formula, symmetry, system, functional, remark, result, measured
In3Al3P4As2, P3m1, -, DFT-LDA, -, calculated E_g^dir 0.813 eV, -
Pu (plutonium), P2_1/m, -, MACE-MPA-0 (machine-learned potential), doubtful: it relaxed to a cell whose proportions differ from the given one's by over 8%, V/N 18 Å³ per atom, Pu (Fm-3m): volume 24.89 Å³/atom (diffraction)
ScRhGe, P-62m, -0.8% uniaxial strain along [11-20], r²SCAN, -, V/N 16 Å³ per atom, -
Ga5P3As2, C2, -, r²SCAN, -, harmonic mean of the directional hole effective masses 0.189 m0, -
GeN, Pnnm, -, r²SCAN, -, arithmetic mean of the Voigt and Reuss shear moduli 59.43 GPa; Hill Young's modulus E_H 142.9 GPa; Hill-averaged Poisson ratio 0.202; polycrystalline P-wave velocity 5.690 km s⁻¹; polycrystalline shear wave velocity 3.477 km s⁻¹, -
NdNi4Si, Cmmm, -, GGA-PBEsol, -, lattice parameter a 5.047 angstrom; b 8.120 angstrom; cell parameter along the c axis 3.927 angstrom; ρ_calc 8.401 g cm⁻³; mean distance to the closest neighbouring atom 2.434 angstrom, "a = 5.135, b = 8.301, c = 3.971 Å (polycrystal, 298 K, powder X-ray diffraction, on the paper's own axes)"
Pb4CdSnS6, P2/m, -, HSE, doubtful, harmonic mean of the directional hole effective masses 0.097 m0, -
B5P2As2Sb, R3m, -, HSEsol, -, calculated E_g^dir 2.492 eV, -
Ti2ZnN, P63/mmc, -, HSE, -, V/N 13 Å³ per atom, -
TiPt2S5Se, P3m1, +1% biaxial strain in the (0001) plane, r2SCAN+D3(BJ), -, lattice parameter a 3.561 angstrom; cell parameter along the c axis 15.98 angstrom; ρ_calc 6.408 g cm⁻³; mean distance to the closest neighbouring atom 2.419 angstrom; minimum distance from Ti to its nearest neighbors 2.431 angstrom; d_max from Ti to its first coordination shell 2.575 angstrom, -
VNi6Ge6, P6/mmm, -, MACE-MPA-0 (machine-learned potential), -, lowest zone-centre optic mode frequency (negative when imaginary) -45.76 1/cm, -
MgMnSe2, P4/mmm, at 2.5 GPa, HSE, not the ground state, net magnetic moment μ 1.2 μ_B/atom, -
LiScPdGe, P4/nmm, -, SCAN, doubtful: it includes the strain energy of another functional's geometry, energy difference ΔE with respect to the F-43m ordered configuration 279.3 meV/atom, -
Na2AgAuTe2, Ama2, -, HSE, -, conduction-band effective mass 0.05 m0, -
2H-niobium disulphide, P6_3/mmc, +0.75% uniaxial strain along [1-100], r2SCAN+D3(BJ), -, V/N 19 Å³ per atom, -
LaHgGa2Al4, P4/mmm, -, r²SCAN, -, calculated band gap E_g 0.0 eV, -
V6CrOsRu4, Immm, -, PET-OMat-S (machine-learned potential), -, enthalpy of formation -0.3 eV per atom, -
Mg2AsSb3, Cmc21, -, HSE, -, calculated E_g^dir 0.722 eV, -
SrZrN2, R-3m, -, SevenNet-0 (machine-learned potential), -, enthalpy of formation -1.3 eV per atom, -
hcp copper, P6_3/mmc, +4.5% biaxial strain in the (0001) plane, DFT-LDA, doubtful, average in-plane stress (σ_xx + σ_yy)/2 (tensile > 0) 12.43 GPa, -
LuAlSi2, P-3m1, -, MACE-MPA-0 (machine-learned potential), without LO-TO splitting, highest optical phonon frequency at Γ 378 1/cm, -
MnNbS4, P2/m, -, HSE06+D3(BJ), -, calculated band gap E_g 0.0 eV, -
Sc4AgNi2Zn, R-3m, -, HSE, -, calculated band gap E_g 0.0 eV, -
Ba2NiAg3Si2, P3m1, -, MACE-MPA-0 (machine-learned potential), -, second-order elastic constant C44 14.73 GPa; Hill-averaged Poisson ratio 0.323; polycrystalline P-wave velocity 3.549 km s⁻¹; polycrystalline shear wave velocity 1.813 km s⁻¹; θ_D^el 208.2 K, -